Q: What does r2SCAN+D3(BJ)-ATM give for a neutral Cl interstitial in CdCl2 (R-3m) (48-atom simulation cell)?
A: The calculated largest gap near EF is 1.861 eV and the calculated energy separation between the highest filled and lowest empty states is 1.053 eV.
Experiment gives undoped CdCl2 (R-3m) a band gap of 6.4 eV (single crystal, near-normal-incidence reflectance).

Q: What does PBE+D3(BJ) give for a nanosheet of NiPS3 (C2/m) (thickness 1 layer) (remark: not the ground state)?
A: The workfunction is 5.18 eV.

Task: estimate the GGA-PBE result for a (111) film of TiH2 (about 10 Å thick, with Br for the outermost H).
Answer: separation of the outermost nuclei along the surface normal 11.53 Å and distance from a substituted site to the nearest host atom in the film 2.553 Å

Q: What does PBE0@PBE give for the (110) cubic GaP surface (d_slab = 13.5 Å)?
A: The CBM depth below vacuum is 3.84 eV.
In experiments on it, the electron affinity is 3.45 eV (single crystal, (110) face, cleaved surface, approximate preliminary value, photoemission).

Q: What does vdW-DF-cx give for CoB (Pnma) (remark: doubtful: it includes the strain energy of another functional's geometry)?
A: The formation energy from the elements is -0.48 eV per atom.

Q: What does SevenNet-0 (machine-learned potential) give for PtNiGe2 (Pmc2_1)?
A: The average volume per atom is 15.2 A^3/atom.

Task: estimate the GGA-PBE result for the (11-20) InGaBAs3 surface (P3m1) (d_slab = 7.9 Å).
Answer: CBM depth below vacuum 4.12 eV

Task: estimate the GGA-PBEsol result for ordered In0.5Ga0.5P (P3m1).
Answer: calculated Eg (direct) 0.425 eV
In experiments on In0.5Ga0.5P (alloy, F-43m), the band gap is 1.9 eV (298 K, direct, random alloy (disordered Ga/In)).